Calculated properties

| crystal | space group | system | method | remark | result | experiment |
|---|---|---|---|---|---|---|
| AlCoPtNi | Pmm2, orthorhombic | - | EAM (force field) | - | bulk modulus 153 GPa | - |
| Nb₄CN₃ | Pm3̄m, cubic | - | DFT (LDA) | - | density of states within about 0.2 eV of the Fermi level 0.500 states/eV per atom | - |
| In2GaYN4 | Pm | at 3 GPa | DFT (r2SCAN) | - | lattice constant a 5.468 Å; lattice constant b 3.494 Å; lattice constant c 6.172 Å; density 6.256 g/cm³; mean distance to the nearest neighbour 2.059 Å; shortest distance from Y to its first shell of neighbours 2.201 Å | - |
| hexagonal FeGe | P6/mmm, hexagonal | shear strain of +3.6% between the [0001] and [11̄00] directions | RPBE | - | magnetic moment 0.7 μB/atom | unstrained FeGe (B20, P213): saturation moment per atom = 0.5 μB (bulk, field-saturated helimagnet) |
| Li₂TaVO₆ | R3̄, rhombohedral | - | DFT (PBE) | - | computed band gap 1.4 eV | - |
| KAlMo₂O₈ | P3̄m1, trigonal | at p = 6 GPa | optB88-vdW | - | computed smallest direct gap 3.681 eV | - |
| Ca₂MnSi₂O₇ | P4̄2₁m, tetragonal | - | DFT (r2SCAN) | - | magnetic moment 0.0 μB/atom | - |
| Ta2AsP | Imm2 | - | DFT (r2SCAN) | - | formation energy -0.8 eV/atom | - |
| In₃AlN₄ | R3m, rhombohedral | (0001) biaxial strain, ε = +1.6% | SCAN | - | computed smallest direct gap 0.271 eV | - |
| AlGaO₃ | R3c, rhombohedral | ε_biax = +2% in the (112̄0) plane, all other strains zero | PBE+D3 | - | energy relative to the unstrained cell 11.12 meV/atom; mean in-plane stress, positive in tension 9.056 GPa | - |
| Ba₂TiSnO₆ | Fm3̄m, cubic | at p = 6 GPa | DFT (r2SCAN) | - | lattice constant a 8.043 Å; density 6.857 g/cm³; mean distance to the nearest neighbour 2.149 Å; shortest distance from Ba to its first shell of neighbours 2.844 Å; longest distance from Ba to its first shell of neighbours 2.844 Å; change in volume -3.238 % | - |
| ReCrO4 | Immm | +2.25% uniaxial strain along [001], other dimensions held | DFT (PBE) | - | density of states within about 0.4 eV of the Fermi level 0.348 states/eV per atom; largest spin moment on one atom 2.498 μB; energy relative to the unstrained cell 5.774 meV/atom; uniaxial stress, positive in tension 8.182 GPa | unstrained ReCrO4 (C2/m): ordered moment = 1.91 μB (for Cr, 2 K, neutron powder diffraction) |
| CaRh₂O₄ | Fd3̄m, cubic | shear strain of +4.5% between the [001] and [110] directions | HSE06@PBE | - | computed smallest direct gap 2.974 eV | - |
| PbO | Pmn2₁, orthorhombic | - | MS2 | - | hole mass (harmonic mean over directions) 2.592 m_e | - |
| LuCuNI | P3m1, trigonal | - | PET-OMat-S (machine-learned potential) | - | lowest optical phonon at the zone centre (negative if imaginary) 37.93 cm⁻¹ | - |
| Sn₂GeSi | R3m, rhombohedral | - | DFT (PBEsol) | doubtful | elastic constant C44 30.40 GPa; Poisson's ratio (Hill average) 0.254; Vickers hardness (empirical estimate) 5.046 GPa; longitudinal speed of sound in a polycrystal 4.469 km/s; transverse speed of sound in a polycrystal 2.566 km/s; elastic Debye temperature 280.6 K | - |
| NaBiTeSe | P3m1, trigonal | P3m1-type order, 50% pairs of dissimilar atoms | DFT (r2SCAN) | doubtful: it includes the strain energy of another functional's geometry | formation energy -0.6 eV/atom | - |
| RhCoAl₂ | P4/mmm, tetragonal | -1.5% strain applied along the [100] axis | RPBE | without LO-TO splitting | highest zone-center phonon 380 cm-1 | - |
| BiLiOS | P4/nmm | - | PBE+D3(BJ) | doubtful | hole mass (harmonic mean over directions) 0.956 m_e | - |
| ZrVC₂ | P4/mmm, tetragonal | - | PW91 | - | density of states within about 0.2 eV of the Fermi level 0.496 states/eV per atom; mean Fermi velocity 3.876 10⁵ m/s | - |
| Zr₂CSn MAX phase | - | (0001) biaxial strain, ε = -0.75% | DFT (PBE) | - | density of states within about 0.2 eV of the Fermi level 0.407 states/eV per atom | - |
| CaCdF₄ | P4/mmm, tetragonal | (100) biaxial strain, ε = +0.8% | MS2 | - | electron effective mass 0.51 m_e | - |
| Hf₂Co₃Pt₃B₂ | P4mm, tetragonal | lattice fixed to that of Hf₂Rh₃Pt₃B₂ | DFT (PBE) | - | magnetic moment 0.0 μB/atom | - |
| rhombohedral KNbO₃ | R3m, rhombohedral | -2% strain applied along the [0001] axis | DFT (PBE) | - | lattice constant a 5.756 Å; lattice constant c 6.918 Å; density 4.518 g/cm³; mean distance to the nearest neighbour 2.071 Å; shortest distance from Nb to its first shell of neighbours 1.898 Å; longest distance from Nb to its first shell of neighbours 1.898 Å | unstrained KNbO3 (orthorhombic, Amm2): density = 4.617 g/cm³ |
| BiVS₄ | P6̄m2, hexagonal | - | PBE+D3(BJ) | - | magnetic moment 0.1 μB/atom | - |
| VTaO₄ | Cmmm, orthorhombic | - | DFT (PBE) | - | spin polarisation near the Fermi level 94.60 %; largest spin moment on one atom 1.755 μB | - |
| SrBi | Cmcm, orthorhombic | - | DFT (r2SCAN) | - | density 6.610 g/cm³; mean distance to the nearest neighbour 3.436 Å; lattice constant a 4.836 Å; lattice constant b 12.77 Å; lattice constant c 4.825 Å; mean distance from the Bi site to its 9 nearest neighbours 3.532 Å | - |
| ScGaAl2N4 | P3m1 | - | DFT (PBEsol) | - | volume 12 Å³/atom | - |
| wurtzite BAs | - | (0001) biaxial strain, ε = +1.2% | MACE-MPA-0 (machine-learned potential) | - | energy relative to the unstrained cell 4.305 meV/atom; mean in-plane stress, positive in tension 4.030 GPa | - |
| Al₄Te₂SeS | P3m1, trigonal | - | r²SCAN+D3(BJ)-ATM+SOC | - | electron effective mass 0.64 m_e | - |
| AgPbAs | P4₂/mmc, tetragonal | at p = 6 GPa | AM05 | - | density of states within about 0.2 eV of the Fermi level 0.258 states/eV per atom | - |
| LaScTa₂O₈ | Cm, monoclinic | +1.5% strain along [001], no Poisson relaxation | DFT (PBEsol) | - | energy relative to the unstrained cell 1.125 meV/atom; uniaxial stress, positive in tension 2.198 GPa | - |